We ran r2SCAN meta-GGA on La3AlO6 (110) in Cmc21 and found that its surface energy σ is 0.89 J m⁻².

We ran r2SCAN meta-GGA on Zr2Ta2PbSnC3 in P3m1 and found that its average volume per atom is 15.8 Å³/atom.

When Zn2Mo3O8 in P63mc is calculated with r2SCAN meta-GGA, the self-trapping energy of the electron polaron is 0.37 eV and the electron polaron level below the CBM is 0.84 eV.

We ran r2SCAN+rVV10 on Bi2MgTe4 in R-3m and found that its K0 is 32 GPa.

We ran r2SCAN meta-GGA on BaSrV4N8 in P-31m and found that its calculated density is 4.35 g/cm^3, its E_hull (compound itself excluded from the hull) is -34 meV per atom and its cohesive energy per atom is 5.54 eV atom⁻¹.

We ran r2SCAN+rVV10 on KGdO2 in R-3m and found that its K0 is 88 GPa.

When the (310) surface of ZnBe2SeS2 in Cmc21 is calculated with r2SCAN+rVV10, the surface energy σ is 0.66 J m⁻².

Experimentally, YVO4 (I41/a) has a bulk modulus of 138 GPa (powder, high-pressure XRD). We ran r2SCAN meta-GGA on scheelite-type YVO4 and found that its K0 is 155 GPa.